LDA predicts that GeO4Pb (space group Pmn2_1) has a volume of 11.4 Å³ per atom.

r2SCAN gives Al3In2Sb5 (space group Imm2) a volume of 31.7 Å³ per atom.

PBE predicts that F6InRb2Sc (space group Fm-3m) has a volume of 20.2 Å³ per atom.

Experimentally, NNb (P63/mmc) has a volume of 10.55 Å³/atom (diffraction). PBEsol predicts that anti-NiAs-type NNb has a volume of 10.6 Å³ per atom.

WC predicts that O4TiV (space group Pnc2) has a volume of 9.9 Å³ per atom.

Experiment gives HfO3Pb (Pbam) a volume of 13.97 Å³/atom (diffraction). PET-OMat-S (machine-learned potential) predicts that HfO3Pb (space group P4mm) has a volume of 14.5 Å³ per atom.

PBEsol predicts that CLi2S3 (space group C2/c) has a volume of 19.1 Å³ per atom.

PET-OMAD-S (machine-learned potential) predicts that TaWMo2 (space group Fm-3m) has a volume of 15.9 Å³ per atom.

SevenNet-0 (machine-learned potential) predicts that GePb4Si (space group P4/mmm) has a volume of 30.6 Å³ per atom.

PBEsol gives AlGa3In2N8Sc2 (space group C2/m) a volume of 10.5 Å³ per atom.

PET-OMat-S (machine-learned potential) predicts that Mo2W3 (space group C2/m) has a volume of 16.0 Å³ per atom.

MACE-MPA-0 (machine-learned potential) gives Co2PdSi6 (space group P-3m1) a volume of 14.0 Å³ per atom.

PET-OMat-S (machine-learned potential) gives FeGe2Ni (space group Pmn2_1) a volume of 13.4 Å³ per atom.

MACE-MPA-0+D3(BJ) (machine-learned potential) gives CaO6SrTi2 (space group Fm-3m) a volume of 11.8 Å³ per atom.

MACE-MPA-0 (machine-learned potential) gives AlInP6O18 (space group P1) a volume of 13.1 Å³ per atom.

PBE gives Si2TiZr (space group Pmc2_1) a volume of 16.4 Å³ per atom.

PBE predicts that NbRu3Al2 (space group P-3m1) has a volume of 14.4 Å³ per atom.

PET-OMAD-S (machine-learned potential) gives GeN4Si2 (space group P2_1/m) a volume of 11.1 Å³ per atom.

PW91 predicts that Al5InN8Y2 (space group R-3m) has a volume of 10.7 Å³ per atom.

PET-MAD-S 1.6 (machine-learned potential) predicts that CaAu2Cd (space group Fm-3m) has a volume of 21.3 Å³ per atom.

LDA gives Mg2Zn3CdO6 (space group Cm) a volume of 12.1 Å³ per atom.

PBEsol gives TiNi3Al2 (space group P-3m1) a volume of 12.2 Å³ per atom.

PBE gives C2TaV (space group P4/mmm) a volume of 10.3 Å³ per atom.

PET-MAD-S 1.6 (machine-learned potential) predicts that Br3RbZn (space group P6_3/mmc) has a volume of 30.5 Å³ per atom.

PBE gives Al5As3PSb (space group Imm2) a volume of 24.2 Å³ per atom.

LDA predicts that O4SnTi (space group I-4m2) has a volume of 12.4 Å³ per atom.

PET-OMAD-S (machine-learned potential) predicts that PbGeSi6C6Sn2 (space group Pm) has a volume of 14.9 Å³ per atom.

In the lab, Mo3Te3Tl (P63/m) shows a volume of 25.20 Å³/atom (diffraction). MACE-MPA-0 (machine-learned potential) gives Mo3Te3Tl (space group P6_3/m) a volume of 27.3 Å³ per atom.

In the lab, Ni (Fm-3m) shows a volume of 10.94 Å³/atom (diffraction). PBE predicts that hexagonal close-packed Ni has a volume of 10.9 Å³ per atom.

PET-OMat-S+D3(BJ) (machine-learned potential) gives As2Ga4InP3 (space group P1) a volume of 22.2 Å³ per atom.

Experiment gives Ba (Im-3m) a volume of 62.50 Å³/atom (5 K, diffraction). PBE predicts that Ba (space group Im-3m) has a volume of 63.2 Å³ per atom.

Measurements on AsGa (F-43m) find a volume of 22.59 Å³/atom (diffraction). CHGNet 0.3.0 (machine-learned potential) gives wurtzite AsGa a volume of 24.1 Å³ per atom.